Simulation summary

We ran HSE06+D3 on SnGa2CdP4 (I-42m) and found that its calculated E_g is 1.86 eV.
When ReTi2Si6 (C222) is calculated with r²SCAN, the formation enthalpy is -0.47 eV/atom.
We ran r2SCAN+rVV10 on AgC4N3 (Ima2) and found that its bulk modulus B is 29 GPa.
When Ga2CdLi2O5 (C222) is calculated with a calculation of effective masses (r2SCAN on HSE06's structure, without spin-orbit coupling), the electron DOS mass is 0.44 m_0, the valence-band DOS effective mass is 7.32 m_0, the average effective mass of holes is 4.82 m_0, the closest approach in energy of the next band to the lowest conduction band in the vicinity of the CBM is 2.16 eV, the effective electron mass m_n* in the direction of lowest mass is 0.42 m_0 and the largest principal value of the conduction-band effective mass tensor is 0.52 m_0.
When the (11-23) facet of SnCd3Na2O6 (P3112) is calculated with r²SCAN (remark: may be polar), the E_surf is 0.88 J/m².
We ran strained cells' stresses (r2SCAN+rVV10) on skippenite (Bi2TeSe2) (R-3m) and found that its longitudinal (P-wave) modulus fed into AMSET is 59 GPa.
When AlCuSi2As4 (I-4) is calculated with an optimally tuned hybrid with spin-orbit coupling, the calculated E_g is 1.43 eV.
We ran r2SCAN+U with independent particles and r2SCAN+U's gap, at long wavelengths on FeCuSm2O6 (P21/c) and found that its static birefringence Δn (IPA) is 0.182 and its n(0) (IPA) is 3.23.
As measured, MgGeO3 (C2/c) has a volume of 10.88 Å³/atom (293 K, diffraction). We ran r2SCAN+U on lithium niobate-type MgGeO3 and found that its volume per atom is 9.4 Å³/atom.
We ran HSE06 on Cd3I5Cl (P31m) and found that its minimum direct CB1–CB2 splitting near the CBM (HSE06, up to 5 eV) is 0.20 eV and its limited electron m*_DOS (HSE06) is 0.34 m_0.
When Ti2NbCN2 (P63mc) is calculated with linear response in r2SCAN, the electron-phonon coupling constant λ (r2SCAN) is 0.85.
When AlHfBO5 (P-1) is calculated with r²SCAN, the mass per unit volume is 6.82 g cm⁻³ and the cohesive energy (E_coh) is 7.00 eV/atom.